Calculated properties

- rhombohedral HgB$_2$GeO$_6$ (R$\bar{3}$, #148): MACE-MPA-0 (machine-learned potential) average volume per atom 10 Å^3/atom
- Pt4AgPdSi2 (Cm): GGA-PBEsol average volume per atom 15 Å^3/atom
- tetragonal ZrNbGe (zirconium niobium germanide) (I4/mmm, #139): GGA-PBEsol average volume per atom 18 Å^3/atom
- tetragonal CSe$_2$ (P4$_2$/mnm, #136), 3 GPa: r2SCAN+rVV10 average volume per atom 24 Å^3/atom
- GaCoF6 (R-3): r²SCAN average volume per atom 12 Å^3/atom
- orthorhombic Ba$_5$ZnCd$_5$ intermetallic (Amm2, #38), +2% (001) biaxial strain: SevenNet-0 (machine-learned potential) average volume per atom 37 Å^3/atom
- tetragonal CuPS$_3$ (P4$_2$/mnm, #136), 2 GPa: GAM average volume per atom 21 Å^3/atom
- cubic CsTlCl$_3$ (cesium thallium chloride) (Pm$\bar{3}$m, #221): LDA average volume per atom 31 Å^3/atom
- trigonal Ru$_3$Ag$_2$Co$_7$ intermetallic (P3m1, #156): SevenNet-0 (machine-learned potential) average volume per atom 13 Å^3/atom
- rhombohedral Hf$_3$TiO$_8$ (hafnium titanium oxide) (R$\bar{3}$m, #166): GGA-PBEsol average volume per atom 10 Å^3/atom
- orthorhombic Co$_5$Ni$_6$Al intermetallic (Immm, #71): MACE-MPA-0 (machine-learned potential) average volume per atom 11 Å^3/atom
- cubic ScNi$_4$Co intermetallic (F$\bar{4}$3m, #216): OFR2 average volume per atom 12 Å^3/atom
- orthorhombic YZnGa intermetallic (Imm2, #44), uniaxial [001] strain of -1%: GGA-PBEsol average volume per atom 19 Å^3/atom
- hexagonal NbAu$_2$ intermetallic (P6/mmm, #191), -4.5% (11$\bar{2}$0) biaxial strain: rev-vdW-DF2 average volume per atom 16 Å^3/atom; vs lab value: unstrained NbAu2 (P6/mmm): volume = 16.89 Å³/atom (diffraction)
- monoclinic NbW$_2$Te$_6$ (niobium tungsten telluride) (Cm, #8): r2SCAN+rVV10 average volume per atom 26 Å^3/atom
- monoclinic Mo$_2$WIn$_3$O$_{12}$ (molybdenum tungsten indium oxide) (C2/m, #12): r²SCAN average volume per atom 12 Å^3/atom
- monoclinic NaHTe (P2$_1$/m, #11): HSE average volume per atom 24 Å^3/atom
- monoclinic In$_2$AlN$_3$ (indium aluminum nitride) (Cm, #8): SevenNet-0 (machine-learned potential) average volume per atom 14 Å^3/atom
- Cd5HgO6 (C2/m), +1.6% biaxial strain in the (001) plane: r²SCAN average volume per atom 14 Å^3/atom
- monoclinic Ca$_2$LaInS$_4$ (calcium lanthanum indium sulfide) (P2/m, #10): SCAN+rVV10 average volume per atom 25 Å^3/atom
- monoclinic LuCoGaO$_4$ (lutetium cobalt gallium oxide) (Cm, #8), 12 GPa: CHGNet 0.3.0 (machine-learned potential) average volume per atom 11 Å^3/atom
- monoclinic W$_3$CrO$_{12}$ (tungsten chromium oxide) (Cm, #8), +3% (001) biaxial strain: GGA-PBEsol average volume per atom 14 Å^3/atom
- rhombohedral MgPb$_3$SnTe$_5$ (magnesium lead tin telluride) (R3m, #160), R3m chemical order, 29% hetero-pairs: GGA-PBEsol average volume per atom 31 Å^3/atom
- tetragonal Bi$_2$Se$_2$Te (I4/mmm, #139): SevenNet-0 (machine-learned potential) (remark: doubtful: it relaxed to a cell whose proportions differ from the given one's by over 8%) average volume per atom 30 Å^3/atom; vs lab value: Bi2Se2Te (R-3m): volume = 29.43 Å³/atom (diffraction)
- monoclinic In$_2$Ga$_4$Te$_3$S$_3$ (Cm, #8): optB88-vdW average volume per atom 28 Å^3/atom
- trigonal Nb$_2$CN (P$\bar{3}$m1, #164): GGA-PBEsol average volume per atom 11 Å^3/atom
- Cd2SiGeO6 (R-3), R-3 order with 100% unlike pairs: MACE-MPA-0+D3(BJ) (machine-learned potential) average volume per atom 11 Å^3/atom
- tetragonal Mn$_2$CoInN (manganese cobalt indium nitride) (P4/mmm, #123), +1% (001) biaxial strain: PET-OMat-S (machine-learned potential) average volume per atom 12 Å^3/atom
- Hf2Zr2RuRh3 (Pm), Amm2 order with 40% unlike pairs: MACE-MPA-0 (machine-learned potential) average volume per atom 18 Å^3/atom
- trigonal Ba$_2$CaSe$_3$ (barium calcium selenide) (P$\bar{3}$m1, #164): GGA-PBEsol average volume per atom 32 Å^3/atom
- C15 YNi$_2$: SevenNet-l3i5 (machine-learned potential) average volume per atom 15 Å^3/atom; vs lab value: volume = 15.43 Å³/atom (diffraction)
- CaYAu2Sn2 (P-3m1): rev-vdW-DF2 average volume per atom 24 Å^3/atom